{"formula": "α-MoSi2", "sg": "I4/mmm", "xc": "r²SCAN+rVV10", "ΔH_f [eV atom⁻¹]": -0.50, "lab value": "formation enthalpy -31.48 kcal/mol, or -0.455 eV/atom (298 K)"}
{"formula": "fcc Sr", "xc": "rVV10", "bulk elastic modulus [GPa]": 13, "lab value": "bulk modulus 11.6 GPa (298 K, isothermal)"}
{"formula": "Ba2YCu4O8 (Y124)", "xc": "RPBE", "mean atomic volume [Å^3/atom]": 14.4, "lab value": "volume 13.49 Å³/atom (295 K, diffraction)"}
{"formula": "hcp Sc", "xc": "PBE+D3", "longitudinal elastic wave velocity [km s⁻¹]": 5.73, "transverse sound velocity [km s⁻¹]": 3.32, "Debye temperature T_D [K]": 383, "lab value": "longitudinal speed of sound 5.57 km/s (polycrystal, transducer transit time), transverse speed of sound 3.07 km/s (polycrystal, transducer transit time), Debye temperature 360 K (calorimetric, low-temperature limit)"}
{"formula": "C15 Laves phase CeIr2", "xc": "HSE06+D3", "a [Å]": 7.432, "lab value": "a = 7.571 Å (C15 Cu2Mg type)"}
{"formula": "D03 Fe3Ga", "xc": "HSE06+D3", "mean atomic volume [Å^3/atom]": 12.4, "lab value": "Fe3Ga (Pm-3m): volume 12.45 Å³/atom (diffraction)"}
{"formula": "Cu3SbSe3", "sg": "#62", "xc": "PBE", "mean atomic volume [Å^3/atom]": 21.4, "lab value": "volume 20.70 Å³/atom (diffraction)"}
{"formula": "potassium red bronze (KMo3O9)", "xc": "SCAN", "magnetic moment [μB/atom]": 0.00}
{"formula": "cotunnite-type SrH2", "xc": "AM05", "ΔH_f [eV atom⁻¹]": -0.52, "lab value": "formation enthalpy -42.3 kcal/mol (distorted PbCl2 type)"}
{"formula": "rock-salt ZrN", "sg": "#225", "xc": "r²SCAN+rVV10", "mean atomic volume [Å^3/atom]": 12.0, "lab value": "volume 11.99 Å³/atom (diffraction)"}
{"formula": "CsTa3O6(SeO3)2", "sg": "#164", "case": "structure relaxed at the r²SCAN level", "xc": "G0W0@HSE06", "computed direct gap E_g^dir [eV]": 5.13}
{"formula": "Tm2CdS4", "sg": "Fd-3m", "xc": "r²SCANh", "mean atomic volume [Å^3/atom]": 24.4}